Within HISS, W3Ta2Mo7 (Immm) is found to have a volume per atom of 16 Å^3/atom.
Within BEEF-vdW, hexagonal SrAuSb (P-6m2) ([11-20] axis strained uniaxially by +0.8%) is found to have a volume per atom of 30 Å^3/atom. Experimentally, unstrained SrAuSb (P63/mmc) has a volume of 27.40 Å³/atom (diffraction).
cubic ordered W<sub>0.75</sub>Mo<sub>0.25</sub> (Pm-3n) was studied in DFT (LDA), where its volume per atom equals 16 Å^3/atom.
hexagonal WTaSi<sub>2</sub> (P-6m2) was studied in DFT (LDA), where its volume per atom equals 15 Å^3/atom.
Within DFT-PBEsol, orthorhombic GeSi<sub>5</sub>C<sub>6</sub> (Pmm2) is found to have a volume per atom of 11 Å^3/atom.
Zr2PdN (P63/mmc) was studied in DFT-PBEsol, where its volume per atom equals 15 Å^3/atom.
Within rev-vdW-DF2, rhombohedral Pt<sub>6</sub>SnPb<sub>5</sub> (R32) (-2.25% (0001) biaxial strain) is found to have a volume per atom of 22 Å^3/atom.
cubic antiperovskite Sr<sub>3</sub>SnO was studied in DFT-r2SCAN, where its volume per atom equals 27 Å^3/atom.